Calculated properties

UCoP2 (P4/nmm), uniaxial [001] strain of +3% by DFT (r2SCAN) (remark: doubtful) => average volume per atom 16 Å^3/atom
PbInN (P4/nmm) by DFT (LDA) => average volume per atom 19 Å^3/atom
Ti6NbAl5 (Cmmm), (010) biaxial strain, ε = +0.8% by PET-OMAD-S (machine-learned potential) => average volume per atom 16 Å^3/atom
Ti5C6 (Cmmm) by DFT (r2SCAN) => average volume per atom 10 Å^3/atom
Ag3NO3Se (R3c), uniaxial [1-100] strain of +1.5% by DFT (r2SCAN) => average volume per atom 15 Å^3/atom
Ni9AlSn2 (I4/mmm), I4/mmm configuration, 67% heteroatomic pairs by DFT (r2SCAN) => average volume per atom 12 Å^3/atom
MgZn3SSe3 (P3m1) by DFT (PBEsol) => average volume per atom 22 Å^3/atom
In4NPSb2 (P3m1) by DFT (r2SCAN) => average volume per atom 27 Å^3/atom
Mg2ScNbO6 (Fm-3m) by DFT (r2SCAN) => average volume per atom 13 Å^3/atom
InS (P41212) by DFT (r2SCAN) => average volume per atom 33 Å^3/atom [measured: InS (Pnnm): volume = 23.29 Å³/atom (diffraction)]
GaAl3P2Sb2 (Amm2) by DFT (r2SCAN) => average volume per atom 25 Å^3/atom
SiSn (Cm), (001) biaxial strain, ε = -1.5% by PET-OMat-S (machine-learned potential) => average volume per atom 30 Å^3/atom
CaAg6Ge2 (P4/mmm) by HSEsol+SOC => average volume per atom 19 Å^3/atom
FePdAs (P4/nmm) by DFT (r2SCAN) => average volume per atom 15 Å^3/atom
Ru3Ir2Co2 (R-3m) by DFT (r2SCAN) => average volume per atom 13 Å^3/atom
Pb2SeTe (Imma) by DFT (LDA) => average volume per atom 30 Å^3/atom
Al2GeO2 (I4/mmm) by BEEF-vdW => average volume per atom 14 Å^3/atom
CaSn2S3 (P-3m1), pressure: 4.5 GPa by hybrid DFT (HSE06) => average volume per atom 23 Å^3/atom
Mg2Zr2AgPdIn2 (P-4m2) by DFT (r2SCAN) => average volume per atom 20 Å^3/atom
χ-WCo3, (0001) biaxial strain, ε = +1.2% by EAM (force field) => average volume per atom 12 Å^3/atom [measured: unstrained WCo3 (P63/mmc): volume = 11.69 Å³/atom (diffraction)]
Ni6Cu5Al (Immm), +2% uniaxial strain along [010] by PET-OMat-S (machine-learned potential) => average volume per atom 11 Å^3/atom
Pb2CdSnTe4 (Imm2) by DFT (PBEsol) => average volume per atom 31 Å^3/atom
C4N5S3 (P-1), pressure: 4 GPa by DFT (LDA) => average volume per atom 11 Å^3/atom [measured: C4N5S3 (P-1) at ambient pressure: volume = 14.26 Å³/atom (293 K, diffraction)]
Cd2Zn3STe4 (R3m) by MACE-MPA-0 (machine-learned potential) => average volume per atom 31 Å^3/atom